DFT results

## CePt [Cmcm]
PET-OMat-S (machine-learned potential) results
volume: 23.6 Å³/atom
measured: volume 23.78 Å³/atom (diffraction)

## SbGa2NAs2 [Imm2]
mBEEF results
volume: 20.8 Å³/atom

## Ti2V2SiGe [I4mm, #107], keeping the Hf2V2SiGe lattice
r²SCAN results
mean distance to the nearest neighbour: 2.639 Å
mean distance from the Ti site to its first shell of neighbours: 2.919 Å

## ZrTi2C3 [Immm, #71]
r²SCAN results
density of states within about 0.2 eV of the Fermi level: 0.133 states/eV per atom

## CoIr2In3 [P-3m1, #164]
PBEsol+DMFT results
largest lasting moment of a d shell in the paramagnet: 0.804 μB
largest instantaneous moment of a d shell: 1.520 μB
mass enhancement of the quasiparticles: 2.209

## ZrGe (zirconium monogermanide) [F-43m, #216]
HSE results
calculated band gap: 0.53 eV
measured: ZrGe (Pnma): band gap 0 eV (metallic, no gap)

## BeMn3Te4 [P-4m2, #115], +2.25% [110] uniaxial strain
GGA-PBEsol results
volume: 27.5 Å³/atom

## SrMg2Pd [Cmcm, #63]
GGA-PBEsol results
formation energy: -0.44 eV/atom

## PbGeSi4N8 [I-4, #82]
mBJ results
calculated band gap: 2.85 eV

## Sc5Ga3N8 [P2/m, #10]
r²SCAN results
hole mass (harmonic mean over directions): 0.527 m_e

## Ti6ScInN2 [P4/mmm, #123]
GGA-PBEsol results
remark: doubtful: the average over energy may be far from the value at the Fermi level itself, and can even change the other way
density of states within about 0.2 eV of the Fermi level: 0.916 states/eV per atom

## Nb (niobium metal) [Cccm, #66]
HSE results
calculated band gap: 0.00 eV
measured: Nb (phase not stated): band gap 0 eV (a metal, no gap)